Calculated properties

bismuth platinum telluride BiPt2Te3 (No. 156); optB86b-vdW; V/N: 26 Å³/atom
strontium bismuth iodide Sr3BiI3 (No. 221); r2SCAN; V/N: 43 Å³/atom
Fe2VSb3O12 (I41md); r2SCAN+U; V/N: 11 Å³/atom
Eu2O3 (R-3c); r2SCAN; V/N: 16 Å³/atom [experiment: Eu2O3 (Ia-3): volume 16.05 Å³/atom (diffraction)]
monoclinic barium carbonate; PBE; V/N: 16 Å³/atom [experiment: BaCO3 (Pnma): volume 15.19 Å³/atom (diffraction)]
BaAl4 intermetallic (No. 139); r2SCAN; V/N: 24 Å³/atom
Ca5Ge3 (I4/mcm); PBE; V/N: 28 Å³/atom [experiment: volume 27.69 Å³/atom (diffraction)]
BaSrHg2O4 (R3m); HSEsol; V/N: 21 Å³/atom
lutetium tungsten oxide Lu2WO6 (No. 15); HSE06; V/N: 12 Å³/atom [experiment: Lu2WO6 (P2/c): volume 11.96 Å³/atom (300 K, diffraction)]
PdGeF8 (No. 15); r2SCAN; V/N: 12 Å³/atom
silver mercury molybdenum fluoride AgHgMo2F16 (No. 2); r2SCAN+U; V/N: 16 Å³/atom
BaYFe4O7 (C2); r2SCAN+U; V/N: 14 Å³/atom
Cs2Fe2O3F2 (No. 167); r2SCAN; V/N: 23 Å³/atom
calcium titanium fluoride Ca5Ti3F16 (No. 166); r2SCAN; V/N: 13 Å³/atom
Na2WO4 (Fddd); r2SCAN; V/N: 15 Å³/atom [experiment: Na2WO4 (Fd-3m): volume 13.59 Å³/atom (298 K, diffraction)]
yttrium iridium boride YIr4B4 (No. 137), no spin; r2SCAN; V/N: 12 Å³/atom
sodium molybdenum sulfide Na3MoS3 (No. 12); r2SCAN; V/N: 23 Å³/atom
LiAg3Sn2Te4 (P4mm); HSEsol; V/N: 25 Å³/atom
NiFeO(PO4) (No. 15); r2SCAN+U; V/N: 11 Å³/atom [experiment: NiFeO(PO4) (Pnma): volume 10.75 Å³/atom (diffraction)]
Cs2NiF6 (cesium hexafluoronickelate(IV)) (No. 225); r2SCAN+U; V/N: 20 Å³/atom
Tl3TiF6 (Immm); r2SCAN+U; V/N: 20 Å³/atom
scandium zirconium germanide ScZrGe2 (No. 59); r2SCAN; V/N: 19 Å³/atom
Gd7Pd3 intermetallic (No. 186); PBE; V/N: 28 Å³/atom [experiment: volume 27.07 Å³/atom (diffraction)]
cesium silver arsenide Cs3Ag3As2 (No. 166); r2SCAN; V/N: 33 Å³/atom